Within SevenNet-l3i5 (machine-learned potential), BCo2ScSi [I4mm] is found to have a shear modulus (Hill average) of 74.66 GPa, a Young's modulus (Hill average) of 199.4 GPa, an elastic constant C11 of 295.6 GPa, an elastic constant C12 of 158.1 GPa, an elastic constant C13 of 166.6 GPa and an elastic constant C33 of 251.2 GPa. Within r2SCAN+D3(BJ), AlInS6Zn3 [R3m] is found to have an energy of formation of -0.95 eV per atom. PdSe2 (palladium diselenide) [P21/c] ((001) plane strained biaxially by -2%) was studied in LDA (VWN) (remark: doubtful: the gap is so narrow that the bands may be crossed or inverted), where its calculated band gap equals 0.10 eV. Experimentally, unstrained PdSe2 (layered pentagonal, Pbca) has a band gap of 0.49 eV (300 K, photoconductor spectral response). ordered Cd0.4Zn0.6S0.4Se0.6 [Imm2] (-2.25% strain applied along the [010] axis) was studied in r²SCAN, where its volume equals 23.4 Å³ per atom. AuCdZr2 [P4mm] was studied in PBEsol (remark: without LO-TO splitting), where its top optical phonon equals 209 cm⁻¹. Within MEAM (force field), B2 MnNi (+4.5% strain applied along the [001] axis) is found to have an energy relative to the unstrained cell of -12.44 meV/atom and a uniaxial stress, positive in tension of -8.286 GPa. Within r²SCAN, CaPPt [P63/mmc] (remark: without LO-TO splitting) is found to have a top optical phonon of 337 cm⁻¹. Within r²SCAN, HfInNV [P-3m1] is found to have a density of 9.882 g/cm³, a mean distance to the nearest neighbour of 2.329 Å, a lattice constant a of 3.173 Å, a lattice constant c of 13.81 Å and a mean distance from the V site to its 3 nearest neighbours of 2.024 Å. 4H-SiC [P63mc] (-1.5% biaxial strain in the (11-20) plane) was studied in HSE06, where its calculated smallest direct gap equals 4.410 eV. When unstrained SiC (cubic, F-43m) is measured, the smallest direct gap is 6.0 eV (300 K). Within PET-OMat-S (machine-learned potential), B2AsP [P-4m2] is found to have a volume of 12.8 Å³ per atom. C2CsKPd [P3m1] was studied in r²SCAN (remark: without LO-TO splitting), where its top optical phonon equals 1862 cm⁻¹. Within HSE06, Hf2N (dihafnium nitride) [I41/amd] (cell parameters taken from Ti2N) is found to have a calculated band gap of 0.00 eV.